First-principles data

molybdenum diselenide (MoSe2), free-standing 2D crystal, +3% in-plane biaxial strain
functional: MS2
ionization potential: 5.63 eV

Ba1 Sb6 Zr1 [C2/m], +2.4% (001) biaxial strain
functional: PBE
longest distance from Sb to its first shell of neighbours: 3.072 Å
strain normal to the (001) plane: -2.632 %

O6 Se1 Sn3 [P-1], +0.8% (001) biaxial strain
functional: rev-vdW-DF2
remark: doubtful
hole mass (harmonic mean over directions): 2.321 m_e

In6Se7 [P21/m], -2% uniaxial strain along [100]
functional: PBE
lattice constant a: 9.427 Å
lattice constant b: 4.161 Å
lattice constant c: 18.23 Å
density: 5.868 g/cm³
mean distance to the nearest neighbour: 2.752 Å
shortest distance from In to its first shell of neighbours: 2.674 Å
lab value: In6Se7 (P21/m): a = 9.433, b = 4.068 Å (300 K, powder X-ray diffraction, on the paper's own axes)

Ag11CuSn4 [Pmm2], -1.2% biaxial strain in the (001) plane
functional: PBE
lattice constant a: 4.737 Å
lattice constant b: 5.988 Å
lattice constant c: 10.63 Å
density: 9.502 g/cm³
mean distance to the nearest neighbour: 2.932 Å
shortest distance from Sn to its first shell of neighbours: 2.925 Å

cubic double perovskite barium magnesium tungstate
functional: PBEsol
calculated band gap: 2.81 eV

PZT 50/50 (Pb2ZrTiO6) [P4mm]
functional: GW (G0W0 from PBE)
calculated band gap: 3.57 eV

CsLaTi2S6 [P-6m2], at 4.5 GPa
functional: PBE
density of states within about 0.2 eV of the Fermi level: 0.281 states/eV per atom